Computed values

Sn2SiC (space group R3m), (11-20) surface, 3.8 Å film / LDA / ionization energy: 4.68 eV
4H-tin(IV) sulfide (space group P63mc), atomically thin sheet, 1 layer / TPSS / ionization energy: 6.83 eV; vs measured: SnS2 (P-3m1): ionisation energy 6.44 eV (single crystal, 300 K, slight surface contamination, possible band bending, XPS)
Hf2TiSnS8, atomically thin sheet / vdW-DF-C09 / ionization energy: 6.21 eV
tungsten disulphide (WS2), neutral vacant S site (Va(S)) in a sheet, under +1.2% of biaxial strain in its plane, 36-atom cell / PBEsol / ionization energy: 5.70 eV
GeSb2STe3, atomically thin sheet / PBE (remark: doubtful) / ionization energy: 4.87 eV
BiSbI6 (space group R3), sheet, 2 layers / PBE+D3(BJ) / ionization energy: 6.13 eV
zinc-blende indium(III) phosphide(110) (space group F-43m), 10.4 Å film / HSE06@PBE / ionization energy: 5.57 eV; vs measured: ionisation energy 5.85 eV ((110) face, photoemission)
beta-InSe (space group P63/mmc), sheet, 3 layers / revTPSS / ionization energy: 5.60 eV
Bi4S3Se3 (space group Pm), sheet, 2 layers / rVV10 (remark: doubtful) / ionization energy: 5.45 eV
In4NP2As(11-20) (space group R3m), 4.0 Å film / RPBE / ionization energy: 5.15 eV
Na3ClI2(11-20) (space group P-3m1), 4.4 Å film / PBE / ionization energy: 5.96 eV
CuGaSSe(010) (space group Cc), 15.4 Å film / PBEsol / ionization energy: 5.19 eV
zinc-blende GaP (space group F-43m), (110) surface, 13.6 Å film / HSE06@PBE / ionization energy: 5.74 eV; vs measured: ionisation energy 6.01 eV ((110) face)
TiO2, (001) film, about 9 Å thick / r2SCAN / ionization energy: 6.91 eV
HfSSe (space group P3m1), atomically thin sheet, 1 layer / PBE / ionization energy: 5.73 eV
wurtzite InN (space group P63mc), (11-20) surface, 9.0 Å film / PBE / ionization energy: 5.32 eV